Simulation summary

[PBE] δ-tungsten mononitride: volume = 10 Å³/atom; vs observed: volume 10.23 Å³/atom (diffraction)